First-principles data

Compound, Symmetry, Case, measured, Theory, Remark, Result
ordered W₀.₅Mo₀.₅Se₂, P6̄m2, biaxially strained by -0.75% in the (0001) plane, "W0.5Mo0.5Se2 (monolayer, P63/mmc): optical gap = 1.65 eV (monolayer, 12 K, photoluminescence)", HSE06@PBE, -, calculated VBM–CBM gap 1.22 eV
AuBr, P42/ncm, -4.5% uniaxial strain along [100], -, PBE+D3(BJ), -, "strain energy 2.534 meV atom⁻¹; uniaxial stress (+ tensile, − compressive) -0.660 GPa"
ordered AlP₀.₅Sb₀.₅, P3m1, -, -, PBEsol, -, ΔH_f -0.26 eV/atom
CuPt-ordered Ga₀.₅Al₀.₅As, -, -, -, MACE-MPA-0 (machine-learned potential), without LO-TO splitting, ω_max(Γ) 330 cm^-1